When CuNaS [P4/nmm] (compare: mixture) is calculated with LDA, the volume V calculated within the local density approximation (LDA) is 15.56 Å³ per atom and the E$_{form}$ calculated within the LDA is -0.688 eV per atom.

We ran r2SCAN on LiNNi [Pmc2$_{1}$] and found that its computed band-gap energy is 0.4 eV.

We ran r2SCAN on BaCoFe$_{7}$La [P$\bar{3}$m1] and found that its enthalpy of formation is 0.0 eV per atom.

We ran PBE on HfWO5 [Cmcm] and found that its enthalpy of formation is -2.7 eV per atom.

When double perovskite lanthanum cobalt manganite [P2$_{1}$/c] is calculated with HSE06, the net spin moment is 0.6 μB per atom. Experiment gives La2CoMnO6 (P21/c) a saturation moment per atom of 0.568 μB (powder, 5 K, vibrating-sample magnetometry at 5 T).

When Bi$_{3}$Cl$_{3}$EuO$_{4}$ [I4mm] is calculated with r2SCAN+rVV10 (remark: the magnetic order is undecided), the net spin moment is 0.6 μB per atom.

When FePS$_{4}$ [P$\bar{4}$2m] is calculated with r2SCAN+rVV10, the crystal density is 2.73 g/cc, the formation energy with respect to competing phases is 115 meV per atom and the cohesive energy E$_{c}$ is 3.74 eV per atom.

When O$_{6}$Pb$_{2}$TcV [P4/nbm] is calculated with r2SCAN+U, the computed lowest direct bandgap is 0.63 eV.

When Co$_{2}$Cs$_{2}$O$_{5}$ [Cccm] is calculated with r2SCAN, the net spin moment is 0.0 μB per atom.

We ran r2SCAN on Na3PS4 [I-43m] and found that its crystal density is 2.23 g/cc, its formation energy with respect to competing phases is 6 meV per atom and its cohesive energy E$_{c}$ is 3.35 eV per atom. As measured, it has a density of 2.2 g/cm³ (cubic, approximate value).

When CaY5CoI10 [P1] is calculated with r2SCAN+U+rVV10, the computed lowest direct bandgap is 0.41 eV.

When stibnite-type BiSbSe$_{3}$ is calculated with r2SCAN+rVV10, the volume is 28 Å³ per atom.

When GdNPd [P4/nmm] is calculated with PBE, the computed band-gap energy is 0.0 eV.

When AuCs$_{5}$Se$_{2}$ [P4/nmm] is calculated with r2SCAN+rVV10, the enthalpy of formation is -1.0 eV per atom.

We ran r2SCAN+rVV10 on BiMn$_{2}$NTh [Cmcm] and found that its volume is 20 Å³ per atom.

We ran r2SCAN+rVV10 on BrCl$_{2}$I$_{5}$Th$_{2}$ [P1] and found that its net spin moment is 0.0 μB per atom.